When WTiO4 (I-4m2) (+2% biaxial strain in the (001) plane) is calculated with SCAN, the density of states N(E) averaged over approximately EF ± 0.2 eV is 0.396 states/eV per atom.

When nickel is calculated with LDA, the density of states N(E) averaged over approximately EF ± 0.2 eV is 1.613 states/eV per atom, the mean Fermi velocity ⟨vF⟩ is 2.952 10⁵ m/s, the electron spin polarization in an energy window around EF is -79.20 % and the maximum local spin moment is 0.616 Bohr magnetons. As measured, Ni (Fm-3m) has an ordered moment of 0.62 μB (for Ni, neutron scattering).